When the titanium palladium silicide TiPdSi in P-6m2, no. 187 is calculated with vdW-DF, the volume per atom is 16 Å³/atom.
We ran r2SCAN meta-GGA on VFeCoGa intermetallic in F-43m, no. 216 (+0.8% biaxial strain parallel to (001)) (remark: doubtful) and found that its volume per atom is 12 Å³/atom.
When TiPd2Zn in I4/mmm is calculated with HSE06 hybrid DFT, the volume per atom is 15 Å³/atom.
We ran optPBE-vdW on TaAsO<sub>5</sub> in P4/nmm, no. 129 (uniaxial [110] strain of -1.2%) and found that its volume per atom is 13 Å³/atom.
When tetragonal PbTiO3 in P4mm is calculated with DFT-LDA, the volume per atom is 12 Å³/atom. In experiments on it, the volume is 12.62 Å³/atom (298 K, diffraction).
We ran r2SCAN meta-GGA on InMoO<sub>4</sub>F in C2/m, no. 12 (P = 6 GPa) and found that its volume per atom is 14 Å³/atom.
We ran GGA-PBEsol on Li<sub>4</sub>CuNBrCl in Imm2, no. 44 (+0.5% biaxial strain parallel to (010)) and found that its volume per atom is 16 Å³/atom.
When AlScIn2N4 in Cmmm is calculated with r2SCAN meta-GGA, the volume per atom is 11 Å³/atom.
We ran r2SCAN meta-GGA on SnGe3Si6 in I-4m2 and found that its volume per atom is 22 Å³/atom.
When Zr2RuSi2 in Immm (-0.5% uniaxial strain along [001]) is calculated with r2SCAN+SOC, the volume per atom is 17 Å³/atom.
We ran r2SCAN meta-GGA on the tungsten vanadium silicide W<sub>2</sub>VSi<sub>6</sub> in C222, no. 21 and found that its volume per atom is 13 Å³/atom.
We ran GGA-PBEsol on the titanium zirconium tin carbide TiZrSnC in P6<sub>3</sub>mc, no. 186 and found that its volume per atom is 16 Å³/atom.
We ran r2SCAN meta-GGA on Ta<sub>3</sub>VW<sub>4</sub> intermetallic in Cmmm, no. 65 and found that its volume per atom is 16 Å³/atom.
When ScPtCu intermetallic in Cmcm, no. 63 is calculated with GGA-PBEsol, the volume per atom is 16 Å³/atom.
When the strontium calcium titanium oxide SrCaTi<sub>2</sub>O<sub>6</sub> in R3, no. 146 is calculated with MS-B86bl, the volume per atom is 13 Å³/atom.
We ran r2SCAN meta-GGA on the cadmium mercury zinc selenide Cd<sub>5</sub>HgZn<sub>2</sub>Se<sub>8</sub> in P3m1, no. 156 and found that its volume per atom is 27 Å³/atom.
We ran SCAN on β-tin (uniaxial [001] strain of +0.5%) and found that its volume per atom is 28 Å³/atom. As measured, unstrained Sn (I41/amd) has a volume of 27.06 Å³/atom (298 K, diffraction).
When gamma′-tetranickel nitride (-1.2% biaxial strain parallel to (001)) is calculated with GGA-PBEsol, the volume per atom is 10 Å³/atom.
When IrZnCuGa intermetallic in F-43m, no. 216 is calculated with HSEsol+SOC, the volume per atom is 13 Å³/atom.
When InAl2P3 in I-4m2 is calculated with r2SCAN meta-GGA, the volume per atom is 22 Å³/atom.
We ran GGA-PBEsol on the rubidium aluminum selenide RbAlSe<sub>2</sub> in R-3m, no. 166 and found that its volume per atom is 25 Å³/atom.
When InGeBiS in P3m1, no. 156 is calculated with rev-vdW-DF2, the volume per atom is 29 Å³/atom.
We ran HISS on the calcium lanthanum iron carbide Ca<sub>3</sub>LaFe<sub>4</sub>C<sub>4</sub> in I4mm, no. 107 and found that its volume per atom is 16 Å³/atom.
When the calcium copper silicide CaCuSi<sub>3</sub> in I4mm, no. 107 is calculated with WC, the volume per atom is 17 Å³/atom.